DFT results

TaS2 (space group R-3m), -2.4% (0001) biaxial strain, out-of-plane dimension fixed by rVV10 (remark: without LO-TO splitting) → highest-frequency Γ mode without LO–TO splitting 371 cm⁻¹; vs lab value: unstrained TaS2 (2H, P63/mmc): highest zone-centre phonon 400 cm⁻¹ (Raman spectroscopy)
Sn2Cu2Ca (space group C2/m), uniaxially strained by -1.5% along [001], zero transverse strain by HSE06 → lowest zone-center optical phonon frequency (negative if imaginary) 97.15 cm⁻¹